Computed values

According to DFT-r2SCAN, a hexagonal W2PtN3(11-20) slab (P-6m2) has a surface energy of 2.7 J/m^2.
According to DFT-r2SCAN, the (10-13) surface of Ta3VP4 (P63/mmc) has a surface energy of 2.3 J/m^2.
According to r2SCAN+rVV10, rhombohedral Ti9K4Sb6Te6 (R-3m) (remark: the magnetic order is undecided) has a total magnetic moment per atom of 0.0 μ_B/atom.
According to rev-vdW-DF2, tetragonal Hg2Rh (P4/mmm) has a V/N of 21 Å³ per atom. Experimentally, it has a volume of 20.70 Å³/atom (diffraction).
At the PBEsol ΔSCF, scaled to measurement level, orthorhombic Gd3KO2NI3 (Fmmm) shows a predicted lowest Ce³⁺ 4f → 5d excitation energy of 2.50 eV.
According to DFT-r2SCAN, rhombohedral calcium orthotellurate (R3) has a total magnetic moment per atom of 0.0 μ_B/atom.
According to DFT-r2SCAN, monoclinic RuCeSr2O6 (P2_1/c) has a computed smallest valence-to-conduction band separation at the same k-point of 0.52 eV.
According to RPBE, the (100) surface of Mg9PtAu8Sn9 (I-4m2) has a ΔE_H (RPBE) of 0.11 eV, a ΔE_S (RPBE) of -0.94 eV and a difference in energy of adsorption (H minus S) at the GGA-RPBE level of 1.05 eV.
At the DFT-r2SCAN level, B2 MgLa shows a V/N of 31 Å³ per atom. In the lab, MgLa (Pm-3m) shows a volume of 31.29 Å³/atom (diffraction).
According to DFT-r2SCAN, an orthorhombic FeScB2(101) slab (Pnma) has a surface energy of 2.3 J/m^2.
According to r2SCAN+U+rVV10, orthorhombic GaCu6O8 (Immm) has a bulk modulus B of 156 GPa.
According to DFT-r2SCAN, rhombohedral NiLa2LiO6 (R-3) has a largest atomic magnetic moment of 0.15 μB, a magnetization of 0.11 T, an unsigned degree of spin polarisation at E_F of 98 % and a lowest energy among non-FM spin configurations, referenced to FM of 7.2 meV per magnetic atom.